{"compound": "In3SbSe2", "space_group": "Immm", "system": "at 0.5 GPa", "method": "HSE06", "lowest Γ-point phonon frequency excluding acoustic modes (imaginary reported as negative) [cm^-1]": 23.11}
{"compound": "Cd2Mg2STe3", "space_group": "Pmm2", "method": "HSE06", "calculated E_g (direct) [eV]": 2.126}
{"compound": "IrAgS2", "space_group": "R-3m", "method": "MACE-MPA-0+D3(BJ) (machine-learned potential)", "remark": "without LO-TO splitting", "highest-frequency Γ mode without LO–TO splitting [cm^-1]": 289}
{"compound": "AlCuS2", "space_group": "Pm", "system": "at 0.5 GPa", "method": "rVV10", "atomic volume [Å3/atom]": 18.7, "expt.": "AlCuS2 (I-42d) at ambient pressure: volume 18.57 Å³/atom (diffraction)"}
{"compound": "VTi3C2As2", "space_group": "P3m1", "system": "on the lattice of Ti3VC2Sb2", "method": "r²SCAN", "average distance from each atom to its closest neighbor [Å]": 2.321, "first-shell ⟨d⟩ at the As site [Å]": 2.943}
{"compound": "HfRuP", "space_group": "P-62m", "method": "PBEsol", "atomic volume [Å3/atom]": 14.6}
{"compound": "Pd2BaP2", "space_group": "I4/mmm", "method": "PBEsol", "in-plane ρ_0 × λ (⊥ c) [10⁻¹⁶ Ω m²]": 9.464, "bulk resistivity × MFP, c direction [10⁻¹⁶ Ω m²]": 25.85, "Poisson's ratio (Voigt–Reuss–Hill average)": 0.311, "longitudinal sound speed in the polycrystalline material [km s⁻¹]": 4.011, "transverse acoustic velocity v_T in polycrystalline form [km s⁻¹]": 2.101, "θ_D from the mean sound velocity [K]": 257.2}
{"compound": "AlPdTiLi", "space_group": "F-43m", "method": "LDA", "CBM effective mass [m0]": 2.22}
{"compound": "ZrCu4Te4", "space_group": "I-42m", "method": "r²SCAN+SOC", "atomic volume [Å3/atom]": 24.8}
{"compound": "Sr3Ba3As2PBr3", "space_group": "Cm", "system": "+2.4% biaxial strain in the (010) plane", "method": "SevenNet-0 (machine-learned potential)", "atomic volume [Å3/atom]": 36.6}
{"compound": "Sn4GeS4Se6", "space_group": "P3m1", "method": "evGW0@r²SCAN", "calculated E_g (direct) [eV]": 1.284}
{"compound": "Zn2CuNiAu2Ti2", "space_group": "P-4m2", "method": "HSEsol+SOC", "atomic volume [Å3/atom]": 14.2}
{"compound": "Zn2CdMgS4", "space_group": "R3m", "method": "MACE-MPA-0 (machine-learned potential)", "enthalpy of formation [eV/atom]": -0.90}
{"compound": "WV4Zr", "space_group": "F-43m", "method": "PET-MAD-S 1.6 (machine-learned potential)", "lowest Γ-point phonon frequency excluding acoustic modes (imaginary reported as negative) [cm^-1]": 144.7}
{"compound": "YAg3P", "space_group": "P4mm", "method": "HSE06", "density of states within about 0.4 eV of the Fermi energy [states/eV per atom]": 0.311, "highest Γ-point phonon frequency of the simulation cell [cm^-1]": 276.8}
{"compound": "Zn2CdS2Se", "space_group": "Cmc21", "method": "r²SCAN", "enthalpy of formation [eV/atom]": -0.90}
{"compound": "SnTi3", "space_group": "Pm-3m", "method": "PBEsol", "atomic volume [Å3/atom]": 17.4}
{"compound": "cubic CaGeO3 perovskite", "space_group": "Pm-3m", "method": "OFR2", "calculated E_g [eV]": 0.96}
{"compound": "Al2TaTi", "space_group": "P2/m", "method": "PET-MAD-S 1.6 (machine-learned potential)", "lowest Γ-point phonon frequency excluding acoustic modes (imaginary reported as negative) [cm^-1]": 124.4}
{"compound": "Ag3PdTi4", "space_group": "P4/mmm", "system": "on the lattice of Sc4PdAg3", "method": "MS2", "net magnetization [μB per atom]": 0.69}
{"compound": "NiCuW2", "space_group": "Pmm2", "method": "r²SCAN", "density of states within about 0.2 eV of the Fermi energy [states/eV per atom]": 0.673, "Fermi velocity averaged over the Fermi surface [10⁵ m/s]": 3.555}
{"compound": "Al2Tl2SSe3", "space_group": "P3m1", "method": "HSE06", "lowest Γ-point phonon frequency excluding acoustic modes (imaginary reported as negative) [cm^-1]": 30.02}
{"compound": "Ga3AlCo4Y2", "space_group": "Amm2", "method": "MACE-MPA-0 (machine-learned potential)", "bulk modulus [GPa]": 99}
{"compound": "NiTiSi4", "space_group": "P4/mmm", "method": "SevenNet-0 (machine-learned potential)", "isotropic shear modulus μ (Hill approximation) [GPa]": 36.15, "aggregate Young's modulus Y (VRH) [GPa]": 99.60, "elastic stiffness coefficient c11 [GPa]": 161.8, "elastic stiffness coefficient c12 [GPa]": 109.4, "elastic stiffness coefficient c13 [GPa]": 117.6, "elastic stiffness coefficient c33 [GPa]": 229.4}
{"compound": "InGa4P5", "space_group": "R3m", "method": "PET-OMat-S (machine-learned potential)", "bulk modulus [GPa]": 71}
{"compound": "MnBa2H7", "space_group": "Cm", "method": "HSE06", "remark": "without LO-TO splitting", "highest-frequency Γ mode without LO–TO splitting [cm^-1]": 1913}
{"compound": "Mg2Pb3S5", "space_group": "R-3m", "method": "PET-OMat-S (machine-learned potential)", "lowest Γ-point phonon frequency excluding acoustic modes (imaginary reported as negative) [cm^-1]": 36.06}
{"compound": "In3GaN3As", "space_group": "P3m1", "method": "PBEsol", "isotropic shear modulus μ (Hill approximation) [GPa]": 27.20, "aggregate Young's modulus Y (VRH) [GPa]": 75.11, "elastic stiffness coefficient c11 [GPa]": 151.0, "elastic stiffness coefficient c12 [GPa]": 74.59, "elastic stiffness coefficient c13 [GPa]": 77.21, "elastic stiffness coefficient c33 [GPa]": 190.3}
{"compound": "Ru2VSi", "space_group": "Fm-3m", "method": "r²SCAN+SOC", "remark": "not the ground state", "net magnetization [μB per atom]": 0.25}
{"compound": "W3NbTa", "space_group": "I4mm", "method": "r²SCAN", "e-ph resistivity at 300 K (I ∥ ab) [μΩ·cm]": 4.391, "ρ_ph(300 K) along c [μΩ·cm]": 6.626, "electron-phonon mass enhancement parameter λ": 0.216, "mean free path of electrons at 300 K [nm]": 19.18}
{"compound": "RhKSe2", "space_group": "R-3m", "system": "on the lattice of RbRhSe2", "method": "rev-vdW-DF2", "calculated E_g [eV]": 0.65}
{"compound": "Ga3RuFe2", "space_group": "P4/mmm", "method": "AM05", "remark": "doubtful: it includes the strain energy of another functional's geometry", "enthalpy of formation [eV/atom]": -0.17}